Computed values

[r2SCAN meta-GGA] monoclinic K2CoMnS4 (space group C2, No. 5): V/N = 24.5 Å3/atom
[r2SCAN+rVV10] rhombohedral In2Se3 (space group R3m, No. 160): V/N = 27.3 Å3/atom [expt.: volume = 27.25 Å³/atom (diffraction)]